Computed values

compound	symmetry	case	theory	remark	maximum zone-center phonon frequency (no LO-TO splitting) [cm⁻¹]	experiment
ordered Ge0.25Si0.75	I-42d	-	r2SCAN meta-GGA	without LO-TO splitting	501	Ge0.25Si0.75 (diamond-type random alloy, Fd-3m): highest zone-centre phonon = 502 cm⁻¹ (film, 300 K, Raman scattering)
FeSi2	P4/mmm	-0.8% biaxial strain in the (001) plane	HISS	without LO-TO splitting	603	-
C1 Mo1 Se2 Ta1	P3m1	-	rVV10	without LO-TO splitting	596	-
ordered GeS0.8Te0.2	R-3m	-	DFT (PBEsol)	without LO-TO splitting	247	-